Calculated properties

GGA-PBEsol run on ThCr2Si2-type BaRh2As2 finished: formation energy = -0.8 eV atom⁻¹
r2SCAN+D4 run on lithium zirconium chloride (LiZrCl3) in P-6, no. 174 finished: formation energy = -1.8 eV atom⁻¹
r²SCAN run on thorium cobalt carbide (ThCoC2) in Amm2, no. 38 finished: formation energy = -0.3 eV atom⁻¹
r2SCAN+rVV10 run on Na-Ag-In-Pb compound NaAgIn4Pb in P4/nmm, no. 129 finished: formation energy = -0.1 eV atom⁻¹
r²SCAN run on GeAsTe in P3m1 finished: formation energy = 0.0 eV atom⁻¹
r²SCAN run on barium yttrium nickel phosphide (BaYNi4P4) in P4/mmm, no. 123 finished: formation energy = -1.0 eV atom⁻¹
r2SCAN+rVV10 run on Tl2Cd2TeO6 in C2/m, no. 12 finished: formation energy = -1.2 eV atom⁻¹
r²SCAN run on Ga-Al compound GaAl4 in R-3m, no. 166 finished: formation energy = 0.0 eV atom⁻¹
GGA-PBEsol run on scandium cobalt boride (ScCo3B2) in P6/mmm, no. 191 finished: formation energy = -0.6 eV atom⁻¹
r²SCAN run on rubidium yttrium gold telluride (RbY2AuTe4) in Cmcm, no. 63 finished: formation energy = -1.3 eV atom⁻¹
r²SCAN run on KSr3Mg4Rh2 in Pm finished: formation energy = -0.2 eV atom⁻¹
r²SCAN run on Tl4(OH)Cl3 in P1, no. 1 finished: formation energy = -1.1 eV atom⁻¹
r2SCAN+rVV10 run on silver cadmium antimonide (AgCdSb) in F-43m, no. 216 finished: formation energy = 0.0 eV atom⁻¹
GGA-PBEsol run on Sc-Pt-Ag compound Sc2PtAg in Fm-3m, no. 225 finished: formation energy = -0.8 eV atom⁻¹
r²SCAN run on elpasolite Cs2NaScF6 in Fm-3m, no. 225 finished: formation energy = -3.6 eV atom⁻¹
GGA-PBE run on BaHgGe2Se6 in C2, no. 5 finished: formation energy = -0.6 eV atom⁻¹
r²SCAN run on cesium lithium bismuth oxide (Cs2LiBiO4) in P21/m, no. 11 finished: formation energy = -1.4 eV atom⁻¹
r²SCAN run on PaGeSb in P4/nmm, no. 129 finished: formation energy = -0.5 eV atom⁻¹
r2SCAN+rVV10 run on bismuth indium telluride (BiInTe3) in R3m, no. 160 finished: formation energy = -0.3 eV atom⁻¹
HSE06 run on BaPbHf2O6 in Imm2 finished: formation energy = -3.0 eV atom⁻¹
r2SCAN+rVV10 run on Ra4PtSe3 in Pm-3m finished: formation energy = -1.8 eV atom⁻¹
rev-vdW-DF2 run on hafnium(II) bromide in P-3m1, no. 164 finished: formation energy = -1.1 eV atom⁻¹
r2SCAN+rVV10 run on silicon(IV) selenide in I-42d, no. 122 finished: formation energy = -0.5 eV atom⁻¹; vs experimental value: SiSe2 (Ibam): formation enthalpy = -180 kJ/mol (298 K, thermochemical tables)
r²SCAN run on NaLi2Pd3 in R3m finished: formation energy = -0.3 eV atom⁻¹